Formula; Symmetry; Case; Theory; V/N [Å³/atom]; observed
SnSb; I4mm; -; GGA-PBEsol; 29.3; SnSb (Fm-3m): volume = 28.79 Å³/atom (diffraction)
rock-salt SrS; Fm-3m; +0.75% biaxial strain in the (001) plane; r²SCAN; 28.0; unstrained SrS (Fm-3m): volume = 27.27 Å³/atom (diffraction)